Simulation summary

When ordered Mg₀.₅Hg₀.₅SnAs₂ (No. 82) is calculated with PBEsol, the elastic stiffness constant C44 is 30.00 GPa, the VRH Poisson's ratio is 0.317, the polycrystalline longitudinal sound velocity is 3.799 km/s, the vt (polycrystal) is 1.965 km/s and the Debye temperature ΘD from the average sound velocity is 216.2 K.

When HfFeIrIn (No. 216) is calculated with HSE06, the mean atomic volume is 16.0 Å^3/atom.

When ordered Ba₀.₇₅Ca₀.₂₅Se (No. 65) is calculated with PBEsol, the total (electronic + ionic) dielectric constant is 15.2.

When Mg₄AuTl (No. 97) is calculated with LDA (remark: doubtful: it includes the strain energy of another functional's geometry), the E_form is -0.21 eV atom⁻¹.

When VO (No. 166) is calculated with r2SCAN, the density of electronic states g(E) within roughly 0.2 eV on either side of the Fermi level is 0.676 states/eV per atom and the Fermi velocity averaged over the Fermi surface is 4.711 10⁵ m/s.

When ScPt₂Sn (No. 194) is calculated with TM, the mean atomic volume is 18.4 Å^3/atom. In the lab, ScPt2Sn (Fm-3m) shows a volume of 17.28 Å³/atom (diffraction).

We ran r2SCAN-L on IrCu₂Ga (No. 123) and found that its E_form is -0.20 eV atom⁻¹.

When LiHfPdGa (No. 216) is calculated with TPSS, the calculated Eg^dir is 1.474 eV.

When Mg₃N₂ (No. 194) (under biaxial strain of -1.5% in the (0001) plane) is calculated with SevenNet-0 (machine-learned potential), the energy relative to the unstrained structure is 5.051 meV atom⁻¹ and the mean in-plane normal stress in the tension-positive convention is -4.294 GPa.

When Co5IrNi3 (P31m) is calculated with HSE06 (remark: doubtful: the cell isn't fully relaxed), the mean atomic volume is 12.2 Å^3/atom.

When K₂NaVO₈ (No. 121) is calculated with r2SCAN, the effective mass of electrons is 4.45 m_0.

We ran PBEsol on NaBeP (No. 129) and found that its E_form is -0.46 eV atom⁻¹.